{"formula": "Lu₄N₃", "sg": "No. 139", "case": "on the lattice of Y4N3", "xc": "hybrid DFT (HSE06)", "calculated Eg [eV]": 0.00}
{"formula": "ZnPt₂Ni", "sg": "No. 123", "case": "on the lattice of NiCu2Zn", "xc": "WC", "net spin moment [Bohr magnetons per atom]": 0.00}
{"formula": "MnSn₂Te₄", "sg": "No. 12", "xc": "DFT-PBEsol", "mean atomic volume [A^3/atom]": 28.9}
{"formula": "ordered Si₂.₅Ge₁.₅C", "sg": "No. 160", "case": "at 8 GPa", "xc": "optPBE-vdW", "D(E) averaged from about 0.2 eV below to about 0.2 eV above EF [states/eV per atom]": 0.145}
{"formula": "Al₃CuLu₂", "sg": "No. 156", "xc": "MACE-MPA-0 (machine-learned potential)", "compression modulus [GPa]": 82}
{"formula": "magnesium orthosilicate", "sg": "No. 164", "case": "+1.5% biaxial strain in the (0001) plane", "xc": "rigid-ion Morse (force field)", "mean atomic volume [A^3/atom]": 11.0, "measured": "unstrained Mg2SiO4 (Pnma): volume 10.36 Å³/atom (295 K, diffraction)"}
{"formula": "ordered W₀.₅Mo₀.₅Rh", "sg": "No. 139", "xc": "rMS-RPBEl", "formation energy per atom [eV per atom]": -0.21}
{"formula": "Sn₂CuBaGe", "sg": "No. 107", "xc": "SevenNet-0 (machine-learned potential)", "Debye temperature from elastic constants [K]": 154.8}
{"formula": "MgHg3S4", "sg": "C2/m", "xc": "TM", "calculated Eg [eV]": 0.74}
{"formula": "Pt3Ir3GeSi2", "sg": "P-62m", "xc": "PET-OMAD-S (machine-learned potential)", "lowest optical phonon frequency at Γ (imaginary shown as negative) [cm-1]": -71.84}
{"formula": "Hf2Si3C4Ge", "sg": "R3m", "case": "at 6 GPa", "xc": "DFT (r2SCAN)", "lattice parameter a [Å]": 3.374, "volumetric mass density [g/cc]": 6.732, "average nearest-neighbor distance ⟨dNN⟩ [Å]": 1.975, "average of the 4 shortest interatomic distances from the Hf site [Å]": 2.118}
{"formula": "ThCdK₂TeS₃", "sg": "No. 6", "xc": "r2SCAN+D4", "formation energy per atom [eV per atom]": -1.58}
{"formula": "ordered Mo₀.₅W₀.₅C", "sg": "No. 2", "xc": "LDA (VWN)", "D(E) averaged from about 0.4 eV below to about 0.4 eV above EF [states/eV per atom]": 0.455}
{"formula": "ordered ScOI₀.₇₅Br₀.₂₅", "sg": "No. 8", "xc": "BEEF-vdW", "mean atomic volume [A^3/atom]": 23.4}
{"formula": "hexagonal molybdenum phosphide", "case": "+2.4% shear strain between [11-20] and [0001]", "xc": "DFT (r2SCAN)", "average nearest-neighbor distance ⟨dNN⟩ [Å]": 2.428, "minimum first-shell distance around Mo [Å]": 2.428, "maximum first-shell bond length around molybdenum [Å]": 2.479}
{"formula": "PbBeSb₂", "sg": "No. 122", "case": "-1% biaxial strain in the (100) plane", "xc": "AM05", "D(E) averaged from about 0.2 eV below to about 0.2 eV above EF [states/eV per atom]": 0.146, "strain-induced change in total energy [meV atom⁻¹]": 1.242, "⟨σ∥⟩ (tension positive) [GPa]": -0.684}
{"formula": "NaCaClBr2", "sg": "Cmcm", "xc": "DFT-PBEsol", "static dielectric constant ε0": 11.1}
{"formula": "PtCs₂Cl₂Br₂", "sg": "No. 25", "xc": "rev-vdW-DF2", "Voigt–Reuss–Hill shear modulus [GPa]": 6.97, "modulus of elasticity (Hill average) [GPa]": 17.40, "Hill-averaged Poisson ratio": 0.248, "longitudinal acoustic velocity (polycrystalline average) [km s⁻¹]": 2.224, "vt (polycrystal) [km s⁻¹]": 1.287}
{"formula": "Zn₂Ba₂AsSbF₂", "sg": "No. 99", "xc": "r2SCAN+SOC", "formation energy per atom [eV per atom]": -2.05}
{"formula": "Ti4AlN2S", "sg": "P-6m2", "xc": "rSCAN", "D(E) averaged from about 0.2 eV below to about 0.2 eV above EF [states/eV per atom]": 0.486}
{"formula": "MgPd3Ni2", "sg": "P-3m1", "xc": "HSEsol", "mean atomic volume [A^3/atom]": 13.7}
{"formula": "AlGa₂CuLa", "sg": "No. 119", "xc": "DFT-PBEsol", "resistivity–mean free path product in the basal plane [10⁻¹⁶ Ω m²]": 18.50, "c-axis resistivity–mean free path product [10⁻¹⁶ Ω m²]": 25.12, "Hill-averaged Poisson ratio": 0.259, "longitudinal acoustic velocity (polycrystalline average) [km s⁻¹]": 4.929, "vt (polycrystal) [km s⁻¹]": 2.810, "Debye temperature from elastic constants [K]": 350.6}
{"formula": "MoTaAs₂", "sg": "No. 44", "xc": "DFT (r2SCAN)", "mean atomic volume [A^3/atom]": 16.8}
{"formula": "Ca2Pt3Sn", "sg": "R-3m", "xc": "DFT-PBEsol", "lowest optical phonon frequency at Γ (imaginary shown as negative) [cm-1]": 65.74, "phonon-limited basal-plane resistivity at 300 K [micro-ohm cm]": 24.61, "c-axis resistivity due to electron-phonon scattering at 300 K [micro-ohm cm]": 8.818, "dimensionless electron–phonon coupling λel-ph": 0.329, "mean free path of electrons at 300 K [nm]": 8.809}
{"formula": "ordered LiSr₀.₅Ca₀.₅Sb", "sg": "No. 164", "xc": "PET-MAD-S 1.6 (machine-learned potential)", "mean atomic volume [A^3/atom]": 26.3}
{"formula": "calcium hydride", "sg": "No. 225", "xc": "DFT (r2SCAN)", "lattice parameter a [Å]": 5.421, "volumetric mass density [g/cc]": 1.755, "average nearest-neighbor distance ⟨dNN⟩ [Å]": 2.347, "average bond length from H to its 4 closest atoms [Å]": 2.347, "measured": "CaH2 (Pnma): density 1.9 g/cm³ (298 K)"}
{"formula": "ordered K₀.₅Na₀.₅BaBr₃", "sg": "No. 146", "case": "-0.75% biaxial strain in the (0001) plane", "xc": "HISS", "calculated Eg [eV]": 6.25}
{"formula": "zinc blende magnesium telluride", "xc": "B3LYP", "calculated Eg [eV]": 3.67, "measured": "band gap 3.5 eV (quoted in the Experimental column of Table 1)"}
{"formula": "cobalt monoboride", "sg": "No. 62", "case": "+1.6% biaxial strain in the (001) plane", "xc": "rev-vdW-DF2", "mean atomic volume [A^3/atom]": 7.8, "measured": "unstrained CoB (Pnma): volume 7.86 Å³/atom (diffraction)"}
{"formula": "CuZr₂Hf", "sg": "No. 123", "xc": "DFT-PBEsol", "mean atomic volume [A^3/atom]": 19.3}
{"formula": "LaPtGe₂Al", "sg": "No. 107", "xc": "SevenNet-l3i5 (machine-learned potential)", "Voigt–Reuss–Hill shear modulus [GPa]": 23.30, "modulus of elasticity (Hill average) [GPa]": 64.66, "C11 [GPa]": 130.3, "C12 [GPa]": 72.37, "C13 [GPa]": 79.11, "C33 [GPa]": 141.0}
{"formula": "ScNbRu4", "sg": "F-43m", "xc": "DFT-PBEsol", "D(E) averaged from about 0.2 eV below to about 0.2 eV above EF [states/eV per atom]": 1.093, "Voigt–Reuss–Hill shear modulus [GPa]": 72.02, "modulus of elasticity (Hill average) [GPa]": 196.7, "C11 [GPa]": 313.3, "C12 [GPa]": 208.6, "C44 [GPa]": 89.20}